Calculated properties

Q: What does HSE give for a (110) film of AgGaS2 (about 8 Å thick (on the ordered crystal's own axes), with Te for the outermost S)?
A: The ionization potential is 6.2 eV.

Q: What does GGA-PBE give for a (010) film of HfZrO4 (about 7 Å thick ({100} on the underlying tetragonal axes), with Se for the outermost O)?
A: The ionization potential is 4.4 eV.

Q: What does GGA-PBE give for a sheet of BiSbSeTe2?
A: The ionization potential is 5.2 eV.

Q: What does GGA-PBE give for a (11-20) slab of Ag2BrCl2Li (P3m1) (5.8 Å thick layer)?
A: The ionization potential is 6.4 eV.

Q: What does GGA-PBEsol give for a (11-20) slab of ordered Cd0.5Zn0.5Te (R3m) (8.9 Å thick layer)?
A: The ionization potential is 5.3 eV.

Task: estimate the HSE06@PBE result for a (0 1 0) slab of AlGaInP3 (Imm2) (4.0 Å thick layer).
Answer: ionization potential 6.0 eV

Task: estimate the PBE+D3 result for a (0 0 1) slab of B1 CaSe (11.8 Å thick layer).
Answer: ionization potential 4.9 eV

Q: What does HSE06@PBE give for the (010) surface of AlBN2 (Cm) (6.8 Å film)?
A: The ionization potential is 5.5 eV.

Task: estimate the GGA-PBEsol result for the (11-20) surface of Sc2CS (P3m1) (5.7 Å film).
Answer: ionization potential 3.3 eV

Q: What does PBE0@PBE give for a (1 1 0) slab of HgNa2O2 (I4/mmm) (4.9 Å thick layer)?
A: The ionization potential is 6.5 eV.

Q: What does PBE+D3(BJ) give for a (10-10) slab of cinnabar-type CdTe (5.2 Å thick layer)?
A: The ionization potential is 5.3 eV.
In experiments on CdTe (F-43m), the ionisation energy is 5.78 eV.

Task: estimate the HSE06@PBE result for an atomically thin sheet of Bi2Sb4Se3Te6 (C2/m) (1 layer thick).
Answer: ionization potential 5.2 eV

Task: estimate the GGA-PBE result for the (100) surface of Li3AgCl3Br (I4mm) (5.2 Å film).
Answer: ionization potential 6.4 eV

Q: What does GGA-PBEsol give for a (1 1 0) slab of CdGeP2 chalcopyrite (8.1 Å thick layer)?
A: The ionization potential is 5.3 eV.

Q: What does LDA give for a sheet of WMoTe4 (Cm) (3 layers) (remark: doubtful)?
A: The ionization potential is 4.9 eV.

Task: estimate the RPBE result for a (11-20) slab of Al2AsInP2 (P3m1) (6.0 Å thick layer).
Answer: ionization potential 5.3 eV

Q: What does LDA give for the (100) surface of In2GaAs3 (I-4m2) (6.3 Å film)?
A: The ionization potential is 5.1 eV.

Q: What does GGA-PBEsol give for a (1 1 1) slab of cubic Br6Rb2Sn (19.1 Å thick layer)?
A: The ionization potential is 6.3 eV.

Q: What does HSE06@PBE give for a germanium atom occupying a tin lattice site (Ge_Sn) (next to 5 S and 1 Se) in a sheet of ordered SnS1.5Se0.5 (1 out of 12)?
A: The ionization potential is 6.6 eV.

Task: estimate the PBE+D3(BJ) result for a sheet of brucite MgH2O2 (P-3m1) (1 layer).
Answer: ionization potential 4.5 eV

Task: estimate the GGA-PBE result for a (11-20) slab of CuInSe2 (R3m) (4.1 Å thick layer).
Answer: ionization potential 5.4 eV
In experiments on CuInSe2 (I-42d), the ionisation energy is 5.65 eV (single crystal, (011) face, photoelectron spectroscopy).

Q: What does GGA-PBEsol give for a (11-20) slab of Br3Cl3CsKPt (R3m) (7.5 Å thick layer)?
A: The ionization potential is 6.5 eV.

Task: estimate the HSE03 result for the (110) surface of zinc-blende InSb (F-43m) (18.8 Å film).
Answer: ionization potential 4.8 eV
As measured, the (110) surface of InSb (F-43m) has an ionisation energy of 4.77 eV (single crystal, (110) face, 300 K, p-type, 5e14 cm-3, photoelectric emission).

Task: estimate the r²SCAN+D3(BJ)-ATM result for the (110) surface of Sc3Y2N5 (I4/mmm) (9.4 Å film).
Answer: ionization potential 3.4 eV